First-principles data

zabuyelite (Li₂CO₃) in C2/c, no. 15 by r²SCAN0 -> theoretical least direct gap 8.67 eV; vs measured: optical gap = 7.5 eV (roughly, between 7.1 and 7.6 eV by the onset's assumed shape, at 295 K, by reflection electron energy loss spectroscopy)
CsGeB₃O₇ in Pna2₁, no. 33, r2SCAN-optimized structure by B3LYP -> theoretical least direct gap 6.97 eV; vs measured: band gap = 5.76 eV